RbFe(SeO3)(SeO4) (R-3m): theory against experiment

Volume. Calculations give 15.9 Å³/atom with r2SCAN+U. In the lab it is 15.41 Å³/atom (diffraction).